Calculated properties

At the r2SCAN meta-GGA level, Ba2CuNi3P8 (P-4m2, #115) (-2.4% uniaxial strain parallel to [110]) shows a volume of 17.6 Å³ per atom.
At the rev-vdW-DF2 level, LiAg2PCl6 (R3, #146) (under biaxial strain of -2% in the (0001) plane) shows a volume of 31.6 Å³ per atom.
At the DFT (PBEsol) level, D1a WNi4 (+2.4% uniaxial strain parallel to [110]) shows a volume of 11.4 Å³ per atom. When unstrained WNi4 (I4/m) is measured, the volume is 11.67 Å³/atom (diffraction).
At the HSE12s+SOC level, Ta2AlC MAX phase (P63/mmc, #194) (external pressure of 10 GPa) shows a volume of 13.6 Å³ per atom.
According to rev-vdW-DF2, AlSCl (P21/m, #11) has a volume of 24.0 Å³ per atom.
According to r2SCAN meta-GGA, lithium trisilicate (Li2Si3O7) (Pbcm, #57) (+1.6% uniaxial strain parallel to [100]) has a volume of 12.0 Å³ per atom. Measurements on unstrained Li2Si3O7 (Pbcm) find a volume of 11.95 Å³/atom (298 K, diffraction).
According to SevenNet-l3i5 (machine-learned potential), TiNiCo2 (P4/mmm, #123) (remark: doubtful: it relaxed to a cell whose proportions differ from the given one's by over 8%) has a volume of 11.6 Å³ per atom.
According to BLYP, Cs2SnCl4I2 (I4/mmm, #139) has a volume of 43.0 Å³ per atom.
According to HSE06 hybrid DFT, V2Pt3 (Cmcm, #63) has a volume of 14.1 Å³ per atom.
At the r2SCAN+rVV10 level, HgSnSeTe (P4/mmm, #123) shows a volume of 27.2 Å³ per atom.
According to GAM, Cs3TeO3F3 (R3, #146) has a volume of 22.6 Å³ per atom.
According to r2SCAN meta-GGA, beta-nickel monoaluminide has a volume of 11.7 Å³ per atom. Measurements on NiAl (Pm-3m) find a volume of 11.96 Å³/atom (diffraction).
According to DFT (PBEsol), CoTi2S4 (C2/m, #12) (external pressure of 2 GPa) has a volume of 14.6 Å³ per atom.
According to GFN1-xTB (tight binding), Pb3SnTe4 (Cmmm) has a volume of 28.8 Å³ per atom.
At the MACE-MPA-0 (machine-learned potential) level, HfSeI2 (R3m, #160) shows a volume of 37.3 Å³ per atom.
According to r2SCAN meta-GGA, Y4Co2Sn5 (C2/m, #12) (under biaxial strain of -1% in the (010) plane) has a volume of 22.9 Å³ per atom.